First-principles data

Sr4AlGaTe8 (Pm) by TM (remark: doubtful: it includes the strain energy of another functional's geometry) => enthalpy of formation -1.13 eV atom⁻¹
SrNbNO2 (I4cm), (100) surface, 8.3 Å thick layer by PBEsol => theoretical direct gap Eg,dir 1.765 eV [experiment: bulk SrNbNO2 (perovskite, I4/mcm): band gap 1.8 eV (powder, UV-vis diffuse reflectance spectroscopy)]
SnPtS2Te2 (P3m1), chlorine substitutional on sulfur (site 1 of 2), sublattice concentration 1/8 by vdW-DF (remark: doubtful: it includes the strain energy of another functional's geometry) => substitution energy -0.85 eV
NbRhAu (I4mm), neutral Rh-on-Au antisite, 27-atom cell by r2SCAN+SOC => DOS within ~0.4 eV of EF 0.546 states/eV per atom
SnZnSe2 (Pmmn), neutral vacant zinc site, supercell of 32 atoms by r2SCAN => mean outward NN displacement Δr around the defect 0.101 Å, maximum host-atom displacement 0.362 Å
La2PtZn3Ga4 (P-4m2), neutral vacant zinc site (5-fold site), supercell size: 40 atoms, reference: pure elements by r2SCAN => E_form 1.24 eV
HfIrCu4 (F-43m), Nb substituting for Hf, 1 in 4 by r2SCAN => substitution energy 0.71 eV
ZrNbO4 (C2/m) by r2SCAN => theoretical band gap 0.29 eV
ScPtCu (I4mm) by r2SCAN => V/N 16.0 A^3/atom
YGaAl6N8 (P-42m), calcium substitutional on yttrium, sublattice concentration 1/4 by PBEsol => substitution energy 2.75 eV
ordered Sn1.5Ge1.5N4 (Imm2) by GLLB-SC => hole effective mass (harmonic mean over directions) 0.611 m_0
HfPtNiZn (F-43m), titanium substitutional on hafnium, 25% Ti-doped by TM => DOS within ~0.4 eV of EF 0.625 states/eV per atom
chalcopyrite CuBS2, gold substitutional on boron, sublattice concentration 1/8 by PBEsol (remark: doubtful) => cell spin magnetic moment 0.188 μB, largest local magnetic moment (spin contribution) 0.016 μB
Ti6C5O (C2/m), (010) surface, 4.5 Å thick layer by r2SCAN => WF 4.01 eV
Pt5Cu (P4/mmm), (110) surface, 7.8 Å thick layer by vdW-DF3-opt2 (remark: doubtful) => DOS within ~0.2 eV of EF 1.453 states/eV per atom
TaMo2C (P63/mmc), (11-20) surface, 4.5 Å film by PBEsol => DOS within ~0.2 eV of EF 1.107 states/eV per atom
Ca2SnO4 (Pbam), tellurium substitutional on tin, sublattice concentration 1/8 by HSE06 => theoretical largest energy gap near the Fermi level 2.563 eV, theoretical gap between the highest occupied and lowest unoccupied levels 2.563 eV [experiment: undoped Ca2SnO4 (Pbam): band gap 5.05 eV]
Sr2CoO2Br2 (I4/mmm), nitrogen substitutional on oxygen, sublattice concentration 1/10 by HSE06+D3(BJ) => substitution energy 5.01 eV
InAlSe2 (C2/c), (001) surface, 17.2 Å film by HSE06 => theoretical band gap 1.34 eV
SnBiSbTe4, 2D form by HSE06 => VBM depth below vacuum 5.22 eV
Ti3SiO8 (Cm), vanadium substitutional on titanium (5-fold site), sublattice concentration 1/9 by r2SCAN => cell spin magnetic moment 1 μB
Mn2Te3 (P63/mcm) by PBEsol => elastic constant C13 20.54 GPa, elastic constant C33 84.00 GPa, elastic constant C44 39.58 GPa, largest local magnetic moment (spin contribution) 3.059 μB, polycrystalline longitudinal sound velocity 3.363 km s⁻¹, polycrystalline shear wave velocity 2.128 km s⁻¹
LiGeBiTe3 (P3m1) by PBEsol => Debye temperature from elastic wave velocities 203.1 K
MgCu5 (P6/mmm), neutral Cu vacancy (12-fold site), 36-atom cell by r2SCAN => mean outward NN displacement Δr around the defect -0.037 Å, maximum host-atom displacement 0.155 Å